Compound & Symmetry & System & measured & Functional & Remark & Result \\
\hline
GeMgO4Sn2 & Pm & - & - & PBEsol0 & - & theoretical electronic band gap 2.44 eV \\
FeB-type titanium monosilicide & Pnma & - & - & DFT (PBE) & - & mean density of states in a window of roughly ±0.4 eV centred on E_F 0.424 states/eV per atom \\
ThAl3 & P63/mmc & neutral Al vacancy, 24-atom cell, Th-rich & - & PET-OMat-S (machine-learned potential) & - & formation energy E_f 0.90 eV \\
hafnium titanate (HfTiO4) & P2_1 & - & HfTiO4 (orthorhombic alpha-PbO2 type, disordered, Pbcn): formation enthalpy = -2034 kJ/mol (powder, 298 K, oxide-melt solution calorimetry with tabulated oxide enthalpies) & WC & doubtful: it includes the strain energy of another functional's geometry & E_f -3.30 eV atom⁻¹ \\
nickel (Ni) & - & substitutional Fe, 1 of 27 replaced & - & DFT (PBEsol) & - & lattice parameter along the a axis 3.466 Å; average distance from the dopant site to its 12 nearest neighbors 2.445 Å; per-atom volume change ΔV/V_0 0.267 % \\
niobium oxide diiodide (NbOI2) & C2 & freestanding sheet, 3 monolayers & - & r2SCAN+D3(BJ) & - & theoretical minimum direct energy gap 1.131 eV \\
O4SiSn(100) & Pmn2_1 & film 4.4 angstroms in thickness & - & DFT (PBEsol) & - & ionisation energy 6.88 eV \\
cubic perovskite barium titanate & - & - & volume = 12.89 Å³/atom (diffraction) & DFT (PBE) & - & average volume per atom 13.0 Å^3/atom \\
Al2N4ScY & Pmmm & - & - & DFT-LDA & - & electron band mass 0.20 m0 \\
hexagonal SnTi3(0001) & - & film 9.4 angstroms in thickness & - & DFT (PBE) & doubtful: it includes the strain energy of another functional's geometry & surface energy per unit area 1.51 J/m^2 \\
BaCuF4 & Cmc2_1 & neutral F monovacancy (site 3 of 4), 24-atom host supercell, chemical potentials taken from the elemental phases & - & DFT (PBEsol) & - & formation energy E_f 2.51 eV \\
stishovite (silica) & P4_2/mnm & (110) surface plane, film 14.8 angstroms in thickness & SiO2 (amorphous): ionisation energy = 9.4 eV & HSE06@PBE & - & ionisation energy 9.26 eV \\